When Ca2SnSe4 (010) (Pbam, no. 55) (11.7 Å slab) is calculated with DFT-HSE06, the γ_surf is 0.57 J/m².
When ordered In0.5Al0.5As0.5Sb0.5 (110) (Pmn21, no. 31) (15.0 Å slab) is calculated with N12-SX, the theoretical lowest direct bandgap is 1.609 eV.
We ran DFT-HSE06 on the neutral point defect Zn_Hf in ordered Hf0.5Zr0.5Zn (P4/mmm, no. 123) (32-atom simulation cell) and found that its theoretical E_gap (HOMO-LUMO) is 0.000 eV.
When the point defect Ge_Ga in ordered In0.6Ga0.4As0.6Sb0.4 (F222, no. 22) (1 in every 6 substituted) is calculated with r2SCAN+rVV10 (remark: doubtful: it includes the strain energy of another functional's geometry), the substitutional energy is 1.19 eV.
We ran DFT-PBEsol on Ga5AlP4As2 (010) (Cm, no. 8) (5.8 Å slab) and found that its ionization energy is 5.41 eV.
We ran DFT-HSE06 on Ta5Mo (110) (P4/mmm, no. 123) (6.9 Å slab) and found that its average DOS within approximately ±0.2 eV of the Fermi level is 0.957 states/eV per atom.
When Ba2Pt6SiAs (11-20) (R-3m, no. 166) (10.0 Å slab) is calculated with DFT-HSE06, the average DOS within approximately ±0.2 eV of the Fermi level is 0.264 states/eV per atom.
We ran HISS on a sheet of SnZnSSe (P3m1) (2 layers) (remark: doubtful) and found that its CBM depth below vacuum is 3.77 eV.
When tungsten tetraboride (10-10) (P63/mmc, no. 194) (5.1 Å slab) is calculated with DFT-r2SCAN, the work function Φ is 4.51 eV.
We ran DFT-PBEsol on Sn substituting for P in RbAlPH (P63mc) (1 in 18) and found that its cell spin magnetic moment is 1 μB and its largest atomic spin magnetic moment is 0.236 μB.
We ran PBEsol+DMFT on Mg substituting for Co in Co2AuS4 (I41/amd) (1 in 8) and found that its max. long-lived d moment (PM state) is 0.154 μB and its maximum instantaneous local moment of a d shell is 1.331 μB.
We ran DFT-r2SCAN on the neutral point defect W_Ru (site 2 of 8) in ordered W0.75Mo0.25Ru3 (Pmm2, no. 25) (pure-element reservoirs, 32-atom supercell) and found that its energy of formation is 0.56 eV.
When the point defect Zn_Al in Fe2AlB2 MAB phase (x_Zn = 20%) is calculated with HLE17, the average DOS within approximately ±0.4 eV of the Fermi level is 0.351 states/eV per atom, the electron spin polarization in an energy window around E_F is -21.06 %, the cell spin magnetic moment is 14.76 μB and the largest atomic spin magnetic moment is 1.620 μB.
We ran DFT-r2SCAN on the neutral point defect V_N (site 3 of 6) in W5MoN6 (P3m1, no. 156) (pure-element reservoirs, 48-atom supercell) and found that its energy of formation is 1.62 eV.
When the point defect Au_Ga in delafossite silver gallate (R-3m, no. 166) (1 in every 7 substituted) is calculated with DFT-r2SCAN, the lattice parameter along the a axis is 3.034 Å, the c is 18.68 Å, the average bond length at the dopant site (6 nearest neighbors) is 2.184 Å and the lattice volume change on a per-atom basis is 3.173 %.
We ran PET-OMat-S (machine-learned potential) on Hg3STe2 (100) (Imm2, no. 44) (6.7 Å slab) and found that its γ_surf is 0.12 J/m².
When the (0001) surface of CsMo3S3 (P63/m) (4.4 Å film) is calculated with HISS+SOC, the ionization energy is 4.36 eV.
We ran DFT-PBEsol on a (101) film of Zr2TiZn3 (about 12 Å thick ({310} on the underlying cubic axes), with Cu for the outermost Zn) (remark: doubtful: the cells may be in different spin or electronic states, so their differences needn't come from the stated change) and found that its net magnetization is 0.18 μB/atom.
When lead(II) zirconate (R-3, no. 148) is calculated with DFT-HSE06 (remark: doubtful: it relaxed to a cell whose proportions differ from the given one's by over 8%), the mean atomic volume is 19.0 Å3/atom. Experiment gives PbZrO3 (Pbam) a volume of 14.27 Å³/atom (100 K, diffraction).
When BiInO3 (Pna21) is calculated with DFT-HSE06, the optical transition energy (median) is 7.344 eV.
When the point defect Ta_V in scandium orthovanadate (Cmcm, no. 63) (1 in every 6 substituted) is calculated with AM05 (remark: doubtful: it includes the strain energy of another functional's geometry), the substitutional energy is -0.80 eV.
When the neutral point defect B_i in Rh4Sn3Sb (Pm, no. 6) (pure-element reservoirs, 32-atom supercell) is calculated with DFT-PBEsol, the energy of formation is 0.60 eV.
We ran HSE06+D3(BJ) on the point defect P_Se (next to 3 Pt) in Pt3NiSe8 (R-3m, no. 166) (1 in every 32 substituted) and found that its average DOS within approximately ±0.4 eV of the Fermi level is 0.137 states/eV per atom.
We ran PET-MAD-S 1.6 (machine-learned potential) on Al substituting for B in W2NiB2 (Immm) (1 in 14) and found that its substitutional energy is 2.32 eV.